3R-tantalum(IV) sulfide, 2D slab, 1L nanosheet by LDA → work function φ 6.16 eV [experimental value: TaS2 (P63/mmc): work function 5.6 eV]
CuCrS2 (R3m), (11-20) surface, 3.5 Å film by SCAN → work function φ 5.04 eV
CaPd2As2, (100) slab, about 9 Å thick, orientation given in the ordered crystal's axes, with antimony in place of the outermost arsenic by r²SCAN → work function φ 4.28 eV
(11-20) ZrTiN2 surface (R-3m), 7.8 Å slab by optB88-vdW → work function φ 2.64 eV
(110) Al2MnCu surface (P4/mmm), 7.9 Å slab by LDA → work function φ 4.75 eV
niobium mononitride, (11-20) slab, approximately 7 Å thick, with Ta on the outermost Nb sites by optB86b-vdW → work function φ 4.68 eV
(10-10) WMo2 surface (P-3m1), 7.6 Å slab by r²SCAN → work function φ 4.19 eV
(111) L12 Pd3Sn surface, 9.2 Å slab by SCAN → work function φ 4.81 eV
(100) CaBe2Ge2 surface (P4/nmm), 12.1 Å slab by LDA → work function φ 4.11 eV
(010) Bi4PO4Cl surface (C2/m), 5.7 Å slab by vdW-DF-C09 (remark: doubtful) → work function φ 3.60 eV
(11-20) TiNbRu4Al2 surface (R-3m), 6.4 Å slab by PBEsol → work function φ 4.66 eV
(100) ZrTiN surface (Cmmm), 6.9 Å slab by r2SCAN+SOC → work function φ 3.62 eV
(001) δ-hafnium mononitride surface, 9.0 Å slab by PBEsol → work function φ 2.26 eV [experimental value: HfN (Fm-3m): work function 3.7 eV]
(110) TaVC2 surface (P4/mmm), 8.6 Å slab by PBEsol → work function φ 3.88 eV
(100) SrCa2MgPb2 surface (Pmn21), 10.2 Å slab by PBE → work function φ 3.29 eV
titanium, (0001) slab, approximately 12 Å thick, with Ta on the outermost Ti sites by AM05 → work function φ 3.37 eV